Calculated properties

With r2SCAN+rVV10, we obtain for La3PtTe2 (I4/mmm, no. 139) a magnetic moment per atom of 0.03 μB per atom.
With r2SCAN+U, we obtain for Tl2GaPuBr6 (P2_1/c, no. 14) a magnetic moment per atom of 0.50 μB per atom.
Calculations on MnCrAsO6 (P4_2nm, no. 102) with r2SCAN+U yield a magnetic moment per atom of 0.00 μB per atom.
Calculations on Zr4TiCu (P4/mmm, no. 123) with DFT-r2SCAN yield a magnetic moment per atom of 0.00 μB per atom.
With r2SCAN+rVV10, we obtain for Ba6PdSb2 (P-62m, no. 189) a magnetic moment per atom of 0.03 μB per atom.
Calculations on LiSrCrF6 (P312, no. 149) with r2SCAN+U yield a magnetic moment per atom of 0.33 μB per atom.
Calculations on CuZn2MnSe4 (I-42m, no. 121) with DFT-r2SCAN yield a magnetic moment per atom of 0.50 μB per atom.
With DFT-r2SCAN, we obtain for Ba2Cu3O4F2 (I4/mmm) a magnetic moment per atom of 0.09 μB per atom.
With DFT-r2SCAN, we obtain for TiV3S8 (P63mc) a magnetic moment per atom of 0.25 μB per atom.
With DFT-r2SCAN, we obtain for LaCr4Se8 (R-3m, no. 166) a magnetic moment per atom of 0.85 μB per atom.
Calculations on Na3CeF8 (Pm-3m, no. 221) with DFT-r2SCAN yield a magnetic moment per atom of 0.08 μB per atom.
Calculations on MnTi2Se2S2 (C2/m, no. 12) with DFT-r2SCAN yield a magnetic moment per atom of 0.43 μB per atom.
Calculations on Zr3C2 (R-3m, no. 166) with DFT-r2SCAN yield a magnetic moment per atom of 0.00 μB per atom.
With DFT-r2SCAN, we obtain for ZrNbV2Ge2 (P4mm) a magnetic moment per atom of 0.00 μB per atom.
Calculations on TiNbSn (I4/mmm) with DFT-r2SCAN yield a magnetic moment per atom of 0.00 μB per atom.
With r2SCAN+rVV10, we obtain for SrGdCuTe3 (Cmcm, no. 63) a magnetic moment per atom of 0.00 μB per atom.
Calculations on TiCoZn2 (Pmmn, no. 59) with DFT-r2SCAN yield a magnetic moment per atom of 0.00 μB per atom.
As measured, MnPt3 (Pm-3m) has a saturation moment per atom of 1.01 μB. Calculations on L12 MnPt3 (Pm-3m) with DFT-r2SCAN yield a magnetic moment per atom of 1.14 μB per atom.
With DFT-r2SCAN, we obtain for Mn2NiCuSb2 (R3m, no. 160) a magnetic moment per atom of 1.50 μB per atom.
Calculations on CaCu3O(PO4)3 (P2_1/m, no. 11) with DFT-r2SCAN yield a magnetic moment per atom of 0.00 μB per atom.
With DFT-r2SCAN, we obtain for Gd3Co2Ge3 (Cmcm, no. 63) a magnetic moment per atom of 2.40 μB per atom.
With DFT-r2SCAN, we obtain for HfMnGa2 (Pnma) a magnetic moment per atom of 0.26 μB per atom.
With DFT-r2SCAN, we obtain for ZrTiCuGa (F-43m) a magnetic moment per atom of 0.00 μB per atom.
Calculations on green phase Lu-211 with DFT-r2SCAN yield a magnetic moment per atom of 0.00 μB per atom.